Compound, Symmetry, expt., Functional, Result
Pd6GaAl2, P42/mnm, -, r2SCAN, magnitude of the Al quadrupole coupling constant 3.00 MHz; maximum aluminum nuclear quadrupole resonance (NQR) frequency 0.865 MHz
V4CAs2, Pbam, -, r2SCAN, formation energy per atom -0.59 eV atom⁻¹
Ni15O16, R-3m, -, r2SCAN+U, formation energy per atom -1.17 eV atom⁻¹
C8H6N2O2, P-1, "volume = 10.51 Å³/atom (293 K, diffraction)", r2SCAN+rVV10, cell volume per atom 9.6 Å^3/atom
NiCo3, Pm-3m, -, r2SCAN, magnetic moment at the Co site 1.99 μB; magnetic moment at the Ni site 0.70 μB
Pt5IrSc4, C2/m, -, r2SCAN, number of 3d electrons per scandium atom in filled states 1.8; Sc 3d-band center vs. EF (occupied states) -3.09 eV; number of 5d electrons per iridium atom in filled states 8.1; Ir 5d-band center vs. EF (occupied states) -2.62 eV; number of 5d electrons per platinum atom in filled states 9.0; Pt 5d-band center vs. EF (occupied states) -3.57 eV
Ga3PtNb2, P6_3/mmc, -, r2SCAN, shear modulus 89.8 GPa; modulus of elasticity 232 GPa; negative ratio of transverse to axial strain 0.29; mass density 10.5 g cm⁻³; bulk modulus B 184 GPa; universal anisotropy index A^U 0.02
rubidium orthoborate (Rb3BO3), P2_1/c, -, HSE06, theoretical energy gap 4.18 eV
Al2InSc, P4/mmm, -, r2SCAN, number of 3p electrons per aluminum atom in filled states 2.1; Al 3p-band center vs. EF (occupied states) -3.67 eV
Ag2ZrMg, Fm-3m, -, r2SCAN, number of 4d electrons per zirconium atom in filled states 3.5; Zr 4d-band center vs. EF (occupied states) -1.75 eV; number of 4d electrons per silver atom in filled states 9.7; Ag 4d-band center vs. EF (occupied states) -5.28 eV
ZnPt2Ta, P4/mmm, -, r2SCAN, energy width ΔE of the hyperbolic window 0.00 eV; average interband contribution to Im(ε) in the 800–2500 nm range 31
YMn3Si2, P6/mmm, -, r2SCAN, formation energy per atom -0.48 eV atom⁻¹
tribromofluoromethane (CBr3F), Pnma, -, r2SCAN+rVV10 shifted to the HSE06 gap, threshold energy for direct absorption of 1 per micrometer 4.69 eV; theoretical absorption onset relative to the band gap 0.05 eV; threshold energy for direct absorption of 10 per micrometer 5.01 eV; direct absorption coefficient at 589 nm 0.00 per μm; theoretical maximum power conversion efficiency of a 0.5 μm thick solar cell from direct absorption 0.0 %
FeZnRb2Cs4O5, Cm, -, r2SCAN+U shifted to the HSE06 gap, n(0) 1.86; clamped-ion dielectric permittivity ε(∞) 3.44; real refractive index (589 nm) 1.93; birefringence in the long-wavelength limit 0.017; double refraction for 589 nm light 0.026; threshold energy for direct absorption of 1 per micrometer 2.67 eV
Rh2Sc3Y, Pmc2_1, -, r2SCAN, λ_dip (reflectance) 560 nm; reflectance at the dip 45 %
AlAu4Mg, C2/m, -, r2SCAN, cell volume per atom 16.9 Å^3/atom